Simulation summary

According to PET-OMat-S (machine-learned potential), rhombohedral CdZnSSe (space group R3m) (biaxial ε∥ = +1%, (0001) plane) has an average volume per atom of 25.2 A^3/atom. According to r2SCAN, rhombohedral Zn₃InAlO₆ (space group R3m) (-1% strain applied along the [0001] axis) has an average volume per atom of 11.4 A^3/atom. According to PBE+D3(BJ), trigonal HfV₄S₅Se₅ (space group P3m1) has an average volume per atom of 18.6 A^3/atom. According to r2SCAN, trigonal Sc₂AlN₃ (space group P3̄m1) (P3m1-type order, 17% pairs of dissimilar atoms) has an average volume per atom of 10.3 A^3/atom. According to LDA, monoclinic ordered W₀.₂₅Mo₀.₇₅O₂ (space group P2/m) has an average volume per atom of 10.7 A^3/atom. According to rigid-ion Morse (force field), orthorhombic ordered Mg₀.₇₅Zn₀.₂₅O (space group Pmm2) has an average volume per atom of 11.2 A^3/atom. At the WC level, fcc aluminum shows an average volume per atom of 16.1 A^3/atom. In the lab, Al (Fm-3m) shows a volume of 16.60 Å³/atom (diffraction). According to PET-MAD-S 1.6+D3(BJ) (machine-learned potential), rhombohedral Ga₄TeSe₂S (space group R3m) has an average volume per atom of 24.9 A^3/atom. At the MACE-MPA-0 (machine-learned potential) level, tetragonal Li₅HfNAs₂ (space group P4/mmm) shows an average volume per atom of 14.7 A^3/atom. According to PBE, RuPtS4 (space group Cmmm) (at 6 GPa) has an average volume per atom of 17.5 A^3/atom. At the r²SCAN+D3(BJ)+SOC level, monoclinic ordered In₀.₇₅Ga₀.₂₅P (space group Cm) shows an average volume per atom of 24.0 A^3/atom. At the PET-MAD-S 1.6+D3(BJ) (machine-learned potential) level, wurtzite magnesium telluride shows an average volume per atom of 33.2 A^3/atom. Experiment gives it a volume of 32.42 Å³/atom (diffraction). At the PET-OMat-S+D3(BJ) (machine-learned potential) level, tetragonal GaAl₆Sb₇ (space group I4̄m2) shows an average volume per atom of 29.1 A^3/atom. According to PBEsol, C15 MgZn₂ (space group Fd3̄m) (biaxial ε∥ = -2%, (001) plane) has an average volume per atom of 15.5 A^3/atom. When unstrained MgZn2 (P63/mmc) is measured, the volume is 16.23 Å³/atom (diffraction). According to MEAM (force field), orthorhombic MnFe₂Co₄Ni₅ (space group Pmmm) (+3.6% strain applied along the [001] axis) has an average volume per atom of 11.4 A^3/atom. According to LDA, rhombohedral tantalum ditelluride (TaTe₂) (space group R3m) has an average volume per atom of 24.9 A^3/atom. Measurements on TaTe2 (C2/m) find a volume of 26.32 Å³/atom (diffraction). At the r²SCAN+D3(BJ)-ATM level, monoclinic TaIrO₄ (space group P2₁/c) (under 20 GPa) shows an average volume per atom of 9.6 A^3/atom. According to SevenNet-0 (machine-learned potential), monoclinic PtPdNi₂Ge₄ (space group Pm) has an average volume per atom of 15.1 A^3/atom. At the PBE level, rhombohedral MgZn₄S₃Se₂ (space group R3m) shows an average volume per atom of 22.1 A^3/atom. According to PBE+D3(BJ), wurtzite cadmium sulfide has an average volume per atom of 25.2 A^3/atom. Measurements on CdS (P63mc) find a volume of 25.12 Å³/atom (diffraction). According to PBEsol, wurtzite-derived beryllium silicon nitride has an average volume per atom of 8.3 A^3/atom. Measurements on it find a volume of 8.36 Å³/atom (diffraction). At the PBE level, HfO2 (space group P42/nmc) (-2% biaxial strain in the (001) plane) shows an average volume per atom of 10.8 A^3/atom. Experimentally, unstrained HfO2 (P21/c) has a volume of 11.53 Å³/atom (diffraction). According to PBEsol, half-Heusler ScPtSb (space group F4̄3m) has an average volume per atom of 21.0 A^3/atom. According to SevenNet-0 (machine-learned potential), orthorhombic TiVP₂ (space group Imm2) (biaxial ε∥ = +2.4%, (010) plane) has an average volume per atom of 14.7 A^3/atom. According to rigid-ion Morse (force field), monoclinic ordered Zr₀.₂₅Ti₀.₇₅O₂ (space group P2/m) (biaxial ε∥ = -3%, (010) plane) has an average volume per atom of 10.6 A^3/atom. According to SevenNet-0 (machine-learned potential), hexagonal copper(I) fluoride (CuF) (space group P6₃mc) (remark: doubtful: it relaxed to a cell whose proportions differ from the given one's by over 8%) has an average volume per atom of 12.5 A^3/atom. According to r²SCAN+D3(BJ), hexagonal TaMo₃S₈ (space group P6̄m2) (+4.5% strain applied along the [0001] axis) has an average volume per atom of 19.1 A^3/atom. At the PBE level, trigonal silver bismuth selenide (AgBiSe₂) (space group P3m1) shows an average volume per atom of 33.1 A^3/atom. Experimentally, AgBiSe2 (R-3m) has a volume of 24.77 Å³/atom (diffraction). At the LDA level, tetragonal ordered Ge₀.₈Sn₀.₂ (space group I4̄m2) shows an average volume per atom of 24.0 A^3/atom. At the PBE level, hexagonal Ni₇Ga₂Ge₂ (space group P6̄m2) shows an average volume per atom of 12.5 A^3/atom. At the GFN1-xTB (tight binding) level, Mo₆InSe₈ Chevrel phase (biaxial ε∥ = -1%, (0001) plane) shows an average volume per atom of 19.6 A^3/atom. According to PBEsol, orthorhombic InGa₂N₂Sb (space group Imm2) has an average volume per atom of 17.0 A^3/atom.